| compound | symmetry | system | theory | result | experimental value |
|---|---|---|---|---|---|
| Cd4SSe3 | R3m | +2% isotropic strain within the (0001) plane | HISS | computed smallest direct gap 1.905 eV; energy relative to the unstrained cell 6.595 meV/atom; mean in-plane stress, positive in tension 1.887 GPa | - |
| AgSr2As | R-3m | keeping the Sr2AgP lattice | TPSSh | computed smallest direct gap 0.848 eV | - |
| MgZn2O3 | Cmc21 | - | HSE | computed smallest direct gap 3.430 eV | MgZn2O3 (alloy, P63mc): band gap = 3.99 eV (film, optical transmission) |
| TeO3 | R-3c | +3% uniaxial strain along [0001] | mTASK | computed smallest direct gap 2.302 eV | - |